Calculated properties

formula	symmetry	system	theory	volume [Å^3/atom]	measured
NiCu3La6	Amm2	+0.5% [010] uniaxial strain	DFT-PBEsol	24.9	-
C16 NiZr2	-	-	DFT-PBEsol	17.7	volume 18.32 Å³/atom (diffraction)
CdAgNaSiS2Se2	P1	-	PET-MAD-S 1.6 (machine-learned potential)	24.6	-
Ti2RuAl5	Cmmm	-	DFT-PBEsol	14.9	-
zinc blende BeS	-	ε_biax = +1% in the (111) plane	r²SCAN+D3(BJ)	14.5	-
Co2MnLa	R-3m	-	SevenNet-0 (machine-learned potential)	17.6	-
InTe	R3m	-	r²SCAN+D4	36.3	InTe (Fm-3m): volume 29.22 Å³/atom (diffraction)
Zn2Cd3Se2Te3	R3m	ε_biax = -0.75% in the (0001) plane	DFT (r2SCAN)	29.7	-
Ga4HgZnAg2Sm2	C222	-	rVV10+U	22.5	-
AuTa	P4/mmm	-	MS2	17.0	-
HgCd3STe3	P3m1	-1% [11-20] uniaxial strain	DFT (r2SCAN)	32.6	-
face-centered cubic Pt	-	-	PET-OMAD-S (machine-learned potential)	15.0	volume 15.08 Å³/atom (diffraction)
K4H2ClBr	P2/m	-3% biaxial strain in the (001) plane	hybrid DFT (HSE06)	27.9	-
HfGa2Al	I4/mmm	-	DFT (r2SCAN)	16.7	-
Ag2ZrY	Amm2	-	hybrid DFT (HSE06)	22.4	-
Co2ZrGe	Immm	-	hybrid DFT (HSE06)	13.9	-